Simulation summary

According to HSE06, the ScMnAsO(1 0 0) surface (space group P4/nmm) (terminated by ScMnAsO over ScMnAsO, from the bulk band edges) has an electron affinity of 3.17 eV. According to r²SCAN with HSE06 band edges, yttrium-site cobalt in Y4Al2O9 (space group P2_1/c) (site 4e at 0.28 0.09 0.81) has a (2−/1−) CTL above the VBM of 5.33 eV, a (2−/1−) CTL below the CBM of 0.80 eV, a (3−/2−) CTL above the VBM of 5.94 eV and a (3−/2−) CTL below the CBM of 0.19 eV. At the HSE06 level, oxygen-site chlorine in tetragonal scheelite BiVO4 shows a (0/1+) CTL above the VBM of 1.88 eV and a (0/1+) CTL below the CBM of 1.41 eV. At the r²SCAN on a learned potential's paths level, migration of the strontium interstitial in SrGa4O7 (space group C2/c) (ion charge: 2, path: the easiest) shows a barrier height for migration of 0.48 eV. At the HSE06 level, Br on S's site in Al4(P2S6)3 (space group C2) (site 4c at 0.08 0.02 0.76) shows a (0/1+) CTL above the VBM of 1.97 eV, a (0/1+) CTL below the CBM of 1.24 eV, a (1−/0) CTL above the VBM of 1.97 eV and a (1−/0) CTL below the CBM of 1.24 eV. According to r2SCAN, a chemically disordered alloy of ScxV1−xNi2Sn (x = 0.75) (space group Fm-3m) has a ΔH_mix of -13.7 meV per atom, an interaction parameter Ω of -0.293 eV per shared site, a net spin moment m_s of 0.00 μB/atom, a calculated density of 8.00 g cm⁻³ and an excess volume relative to Vegard's law of 0.2 %. At the r²SCAN+rVV10 with HSE06 band edges level, Cl vacancy in LiNb6Cl19 (space group Pmma) (site 2f at 0.25 0.5 0.58) (remark: further charges may be stable) shows an emission linewidth at 300 K for hole capture by the 0 charge state of 0.23 eV. According to r2SCAN, SrNb2O6 (space group P21/c) has a calculated VBM–CBM gap of 3.53 eV. In the lab, SrNb2O6 (P21/c) shows a band gap of 4.18 eV (powder, UV-vis diffuse reflectance absorption edge). According to r²SCAN+rVV10, the Ba2Sb3(0 1 0) surface (space group P2_1/c) (terminated by Sb over Sb (out of BaSb), Ba (out of BaSb) and Sb) has a displacement of surface antimony atoms away from the middle of the slab of -0.31 Å. At the HSE06 level, the BaIn2P2(0001) surface (space group P6_3/mmc) (terminated by half a plane of Ba over P, from the bulk band edges) (remark: The ionisation energy lies outside the usual range, so it may be wrong) shows an electron affinity of 0.26 eV. According to r2SCAN, the N–P antisite pair in CuPN2 (space group I-42d) (charge: 0) has a total energy change on exchanging the positions of two nearby atoms of 7.47 eV. According to r2SCAN, the Ti2GeN(0001) surface (space group P6_3/mmc) (terminated by Ti over N and, on the other side, terminated by Ge over Ti) has an averaged surface energy E_surf of 2.41 J/m^2 and an average of the principal surface stresses (mean of both faces, tension positive) of 1.8 N/m. At the HSE06 level, oxygen-site nitrogen in α-quartz SiO2 (space group P3_221) shows a (0/1+) CTL above the VBM of 1.32 eV, a (0/1+) CTL below the CBM of 6.47 eV, a (1−/0) CTL above the VBM of 3.74 eV and a (1−/0) CTL below the CBM of 4.04 eV. According to r2SCAN, the dilute limit of Bi doping in W (remark: it replaces W) has an E_sol relative to the pure solute element of 3.93 eV, a heat of solution ΔH_sol at the solubility limit of 3.93 eV, a solute relaxation volume of 6.3 Å³ per solute atom and a strongest impurity–vacancy binding energy (vacancy on a neighbouring site) of 1.37 eV. At the HSE06 level, Mo on W's site next to N on S's site in 2H-WS2 (space group P63/mmc) shows a defect magnetic moment μ in the q = 0 state of 1 μB and a defect magnetic moment μ in the q = -1 state of 0 μB. At the r²SCAN+U level, Co3Sb4O6F6 (space group R3) shows a formation energy relative to the convex hull of 0.0 meV per atom, a calculated density of 5.31 g cm⁻³ and a ΔE_f with SOC of -1.905 eV per atom.